Computed values

Q: What does HSE06 give for a neutral Cd vacancy (next to 4 Se) in MgCd5S2Se4 (R3) (24-atom cell) (remark: doubtful: the moment doesn't fit the electron count, so bands are partly filled on this k-mesh)?
A: The computed widest gap near the Fermi level is 1.538 eV, the computed gap between filled and empty levels is 0.000 eV, the net spin moment of the cell is 1 μB and the largest spin moment on one atom is 0.470 μB.

Q: What does PBEsol give for Sn3GeSe4 (P2/c)?
A: The lowest optical phonon at the zone centre (negative if imaginary) is -59.23 cm⁻¹.

Task: estimate the PET-MAD-S 1.6 (machine-learned potential) result for NaCNS (Pnma).
Answer: volume 18.9 Å³ per atom
Experiment gives it a volume of 19.36 Å³/atom (diffraction).

Q: What does SevenNet-l3i5 (machine-learned potential) give for BaAgBiSe3 (P21/m)?
A: The lowest optical phonon at the zone centre (negative if imaginary) is 22.40 cm⁻¹.

Task: estimate the PBEsol result for a neutral Ge-on-Si antisite in SnSiGe2 (Pmc21) (32-atom cell, from the pure elements) (remark: doubtful: it includes the strain energy of another functional's geometry).
Answer: formation energy -0.05 eV

Task: estimate the MACE-MPA-0+D3(BJ) (machine-learned potential) result for Ba$_{2}$SrIn$_{2}$P$_{4}$ (C2/m).
Answer: bulk modulus 47 GPa

Q: What does r2SCAN give for a neutral nitrogen vacancy ($\mathrm{V_{N}}$) (next to 2 Hf and 4 Sc) in MgSc$_{6}$HfN$_{8}$ (C2/m) (relative to the pure elements, supercell of 48 atoms)?
A: The formation energy is 4.11 eV.

Q: What does SevenNet-l3i5 (machine-learned potential) give for a neutral lanthanum vacancy ($\mathrm{V_{La}}$) (next to 2 P, 1 Rh and 3 S) in La$_{6}$RhP$_{2}$S$_{3}$ (C2/m) (relative to the pure elements, supercell of 36 atoms)?
A: The formation energy is 3.54 eV.

Task: estimate the r2SCAN result for the (11$\bar{2}$0) surface plane of Cd$_{2}$ZnS$_{2}$Te (P3m1) (10.4 Å thick layer).
Answer: computed smallest direct gap 1.444 eV

Task: estimate the PBEsol result for a neutral arsenic vacancy ($\mathrm{V_{As}}$) in Ga$_{4}$NP$_{2}$As (Pmm2) (relative to the pure elements, supercell of 32 atoms).
Answer: formation energy 2.06 eV

Q: What does HSE06 give for a (110) thin film of Sc$_{3}$GaO (approximately 13 Å thick, indexed in the ordered unit cell, with Bi on the outermost Sc sites)?
A: The work function is 4.14 eV.

Q: What does r2SCAN give for a (001) thin film of ordered Ba$_{0.5}$Sr$_{0.5}$ (~10 Å thick, outermost Ba replaced by Ca)?
A: The density of states within about 0.2 eV of the Fermi level is 1.285 states/eV per atom.

Task: estimate the HSE06 result for a germanium substitutional on arsenic ($\mathrm{Ge_{As}}$) (4-fold site) in SrNiAs$_{2}$ (C2/c) (1 of 16 replaced).
Answer: density of states within about 0.4 eV of the Fermi level 0.306 states/eV per atom

Q: What does N12-SX give for the (11$\bar{2}$0) surface plane of Rb$_{2}$HfF$_{6}$ (P$\bar{3}$m1) (9.1 Å thick layer)?
A: The electron affinity is 1.81 eV.

Q: What does PBEsol give for a molybdenum substitutional on vanadium ($\mathrm{Mo_{V}}$) in VInF$_{3}$ (Pm$\bar{3}$m) (1 of 6 replaced) (remark: doubtful)?
A: The largest spin moment on one atom is 2.308 μB.

Q: What does r2SCAN give for neutral interstitial zinc ($\mathrm{Zn_{i}}$) in Sr$_{2}$AgZn$_{4}$Ga$_{3}$ (P$\bar{4}$m2) (relative to the pure elements, supercell of 30 atoms)?
A: The formation energy is 1.45 eV.

Q: What does PET-OMAD-S (machine-learned potential) give for Cu$_{2}$ZrS$_{3}$ (C2/m)?
A: The shear modulus (Hill average) is 21.54 GPa, the Young's modulus (Hill average) is 57.20 GPa, the highest zone-centre vibration of the computed cell is 353.0 cm⁻¹, the Poisson's ratio (Hill average) is 0.328, the longitudinal speed of sound in a polycrystal is 4.176 km/s and the transverse speed of sound in a polycrystal is 2.115 km/s.

Q: What does HSE06 give for Cu$_{2}$ZnGeTe$_{4}$ (I$\bar{4}$2m)?
A: The computed gap between filled and empty levels is 0.402 eV.

Q: What does PBEsol give for neutral antisite tin on the platinum sublattice ($\mathrm{Sn_{Pt}}$) (8-fold site) in Pt$_{2}$Ni$_{3}$Sn$_{4}$ (P3m1) (relative to the pure elements, supercell of 36 atoms)?
A: The formation energy is 1.62 eV.

Q: What does vdW-DF-cx give for Pd$_{3}$Te$_{2}$Se$_{2}$ (Cm) (remark: doubtful: it includes the strain energy of another functional's geometry)?
A: The energy of mixing from Pd3Te4 and Pd3Se4 in the R-3m structure is -0.301 meV/atom.

Q: What does r2SCAN give for neutral interstitial germanium ($\mathrm{Ge_{i}}$) in ordered Ge$_{0.6}$Si$_{0.4}$ (C2/c) (50-atom host supercell, Ge-rich regime) (remark: doubtful)?
A: The formation energy is 4.39 eV.

Task: estimate the WC result for the (110) surface of Y2CoAl (P4/mmm) (9.6 Å film).
Answer: computed band gap 0.00 eV

Q: What does HISS give for SiC2N4 (Pn-3m)?
A: The computed widest gap near the Fermi level is 5.963 eV and the computed gap between filled and empty levels is 5.963 eV.

Q: What does MACE-MPA-0 (machine-learned potential) give for the (0 0 1) surface plane of LaNiSnSi (Cmcm) (8.6 Å thick layer)?
A: The surface energy is 0.82 J/m².

Q: What does r2SCAN give for a (100) film of HfRhPtIn (about 8 Å thick, with Ga for the outermost In)?
A: The density of states within about 0.2 eV of the Fermi level is 0.500 states/eV per atom.

Task: estimate the r2SCAN result for Sr$_{4}$Ni$_{2}$Pt$_{6}$Si$_{3}$Ge$_{5}$ (Fmm2).
Answer: formation energy -0.80 eV per atom

Task: estimate the PBEsol result for an antimony substitutional on arsenic ($\mathrm{Sb_{As}}$) (9-fold site) in ScRh$_{6}$As$_{4}$ (P$\bar{6}$m2) (1 of 12 replaced).
Answer: density of states within about 0.4 eV of the Fermi level 0.530 states/eV per atom

Q: What does PBEsol+U give for Hg substituting for Cu in CuBC4N4 (P-43m) (1 in 4)?
A: The net spin moment of the cell is 1 μB and the largest spin moment on one atom is 0.267 μB.

Task: estimate the r2SCAN+D4+SOC result for neutral antisite selenium on the mercury sublattice ($\mathrm{Se_{Hg}}$) in Tl$_{2}$HgSe$_{2}$ (P2$_{1}$/c) (relative to the pure elements, supercell of 30 atoms) (remark: doubtful: it includes the strain energy of another functional's geometry).
Answer: formation energy 1.52 eV

Q: What does r2SCAN+D3(BJ) give for a phosphorus substitutional on selenium ($\mathrm{P_{Se}}$) in ordered WS$_{1.5}$Se$_{0.5}$ (P3m1) (1 of 4 replaced)?
A: The lattice constant a is 3.206 Å, the lattice constant c is 12.36 Å, the mean distance from the doped site to its 3 nearest neighbours is 2.404 Å and the change in volume per atom is -1.214 %.

Task: estimate the HSE06 result for TaRh3 (R-3m).
Answer: density of states within about 0.4 eV of the Fermi level 0.458 states/eV per atom

Task: estimate the r2SCAN result for neutral antisite hafnium on the rhodium sublattice ($\mathrm{Hf_{Rh}}$) in HfZr$_{2}$Rh$_{2}$NiAl$_{3}$ (Cm) (relative to the pure elements, supercell of 27 atoms).
Answer: formation energy 3.67 eV